Calculated properties

In the lab, ZnTe (F-43m) shows a band gap of 2.26 eV (298 K). Within HSE06@PBE, ZnTe [P63mc] is found to have a theoretical max. energy gap near EF of 2.218 eV and a theoretical occupied-unoccupied gap of 2.218 eV.
Within rev-vdW-DF2, a (11-20) slab of InAlPAs [P3m1] (6.2 Å thick film) is found to have an electron affinity of 4.6 eV.
TiMoCoAu [P4mm] was studied in SevenNet-l3i5 (machine-learned potential), where its heat of formation equals -0.1 eV atom⁻¹.
GeSi7C8 [R3m] was studied in B3LYP, where its theoretical max. energy gap near EF equals 2.941 eV and its theoretical occupied-unoccupied gap equals 2.941 eV.
V substituting for Mo in Rb2MoO4 [P-1] (1 in 4) was studied in PBEsol, where its a equals 6.218 Å, its unit-cell parameter b equals 7.075 Å, its unit cell dimension c equals 7.806 Å, its mean distance between the dopant and its 4 nearest neighbours equals 1.716 Å and its ΔV/V (per-atom volumes) equals -0.712 %.
Within r2SCAN, a (001) slab of ThGe2 [Cmcm] (7.9 Å thick film) is found to have a surface formation energy of 1.0 J/m².
BiSbI6 [R-3] was studied in AM05, where its effective mass of electrons equals 0.56 m0.
Within PBE+D3(BJ), Se substituting for As in pyrite-type SiAs2 [Pa-3] (1 in 16) (remark: doubtful: it includes the strain energy of another functional's geometry) is found to have a substitution energy of -0.1 eV.
A sheet of InGa5Te6 [Cm] (1 layer) was studied in HSE06@PBE, where its theoretical E_gap equals 2.0 eV.
Within PBE+D3(BJ), a two-dimensional (2D) nanosheet of Bi4Se3Te3 [P2/m] (1L) is found to have an average nearest-neighbour interatomic distance of 2.955 Å, a thickness between the outermost atoms of 7.434 Å, an a of 4.232 Å and a unit-cell parameter b of 7.330 Å.
A neutral Se-on-Te antisite defect (Se_Te) (next to 3 W) in WMoSe3Te [P3m1] (36-site supercell) was studied in rev-vdW-DF2, where its mean radial displacement of the defect's first coordination shell (positive outward) equals -0.046 Å and its maximum host-atom displacement Δr_max equals 0.049 Å.
The (100) surface of ThGeTe [I4/mmm] (8.3 Å film) was studied in PBEsol, where its theoretical E_gap equals 0.0 eV.
Within HSE06, a (100) slab of Pb5S4Se [I4/mmm] (8.3 Å thick film) is found to have a theoretical minimum direct energy gap of 1.747 eV.
Te2Se [P1] was studied in WC (remark: doubtful: it includes the strain energy of another functional's geometry), where its ΔH_mix from the P3121 end members Te and Se equals -38.97 meV/atom.
Within PBEsol, a substitutional Co impurity (Co_Fe) in Fe [R-3m] (biaxial ε∥ = +4.5% on (111), 5% Co) is found to have an a of 4.115 Å, a unit cell dimension c of 2.376 Å, a mean distance between the dopant and its 8 nearest neighbours of 2.466 Å and a ΔV/V (per-atom volumes) of 0.234 %.
Within GFN1-xTB (tight binding), Pb2TeSe [P4/mmm] (remark: doubtful: the cell and its end members may not have kept one structure) is found to have a mixing energy relative to PbSe and PbTe in the Fm-3m structure of 39.53 meV/atom.
A (11-20) film of MgAl (about 9 Å thick ({110} on the underlying cubic axes), with Zn for the outermost Mg) was studied in LDA (remark: doubtful), where its density of states within about 0.2 eV of the Fermi energy equals 0.393 states/eV per atom.
N substituting for O in CaFeOS [P63mc] (1 in 8) was studied in PBEsol (remark: not the ground state; doubtful), where its density of states within about 0.4 eV of the Fermi energy equals 0.593 states/eV per atom, its degree of spin polarisation around EF equals -63.22 %, its total spin magnetic moment of the cell equals 23.32 Bohr magnetons and its highest spin moment of any atom equals 2.872 Bohr magnetons.
In2SeS [C2/m] was studied in PBE+D3(BJ) (remark: without LO-TO splitting), where its highest Γ-point phonon frequency equals 265 cm⁻¹.
Within PBE, a Sb-for-Mg substitution (Sb_Mg) in MgTe [I4/mmm] (biaxial ε∥ = +1.5% on (001), 12.5% Sb) (remark: doubtful) is found to have a total spin magnetic moment of the cell of 0.102 Bohr magnetons and a highest spin moment of any atom of 0.023 Bohr magnetons.
Pt2SSe3 [Pm] was studied in GFN1-xTB (tight binding) (remark: doubtful: it relaxed to a cell whose proportions differ from the given one's by over 8%), where its density of states within about 0.4 eV of the Fermi energy equals 0.147 states/eV per atom.
N substituting for O (6-fold site) in La2CuO4 [Cmce] (12.5% N) was studied in LDA+U, where its density of states within about 0.4 eV of the Fermi energy equals 0.252 states/eV per atom.
As measured, Al0.5In0.5N (alloy, wurtzite, P63mc) has an optical gap of 2.56 eV (film, sputtered on sapphire, degenerate n-type 10^20-10^21 cm-3, Burstein-Moss shifted). The (11-20) surface of InAlN2 [P3m1] (8.3 Å film) was studied in HSE06@PBE, where its theoretical E_gap equals 2.1 eV.
The (111) surface of Ti3Sn [Pm-3m] (9.6 Å film) was studied in revPBE, where its density of states within about 0.2 eV of the Fermi energy equals 1.450 states/eV per atom.
In experiments on CuSbS2 (Pnma), the electron affinity is 3.43 eV (XPS). A (100) slab of chalcostibite CuSbS2 (6.0 Å thick film) was studied in r2SCAN+rVV10, where its electron affinity equals 4.8 eV.
A (11-20) slab of BeZnO2 [P3m1] (4.5 Å thick film) was studied in HSE06@PBE, where its electron affinity equals 3.2 eV.
Within PBEsol, a (11-20) slab of CoAl [R-3m] (6.8 Å thick film) is found to have an E_vac − EF of 4.2 eV.
Within LDA, Ni2SeTe [P4mm] is found to have a lowest optical phonon frequency at Γ (imaginary shown as negative) of 112.3 cm⁻¹.
Experiment gives HfTiO4 (orthorhombic alpha-PbO2 type, disordered, Pbcn) a formation enthalpy of -2034 kJ/mol (powder, 298 K, oxide-melt solution calorimetry with tabulated oxide enthalpies). Within PBE, HfTiO4 [I-4m2] is found to have a heat of formation of -3.3 eV atom⁻¹.
Within PBEsol, a vanadium-for-Ta substitution in TaNbC2 [R-3m] (1/7 substitution) is found to have a density of states within about 0.4 eV of the Fermi energy of 0.351 states/eV per atom.
Within SevenNet-l3i5 (machine-learned potential), an In-for-Sn substitution (In_Sn) in Ni2AuSn [P4/mmm] (1/8 substitution) is found to have a substitution energy of -0.1 eV.
Within LDA, a two-dimensional (2D) nanosheet of NiCrO4 [C2/m] (1L) is found to have a magnetic moment per atom of 0.3 Bohr magnetons per atom.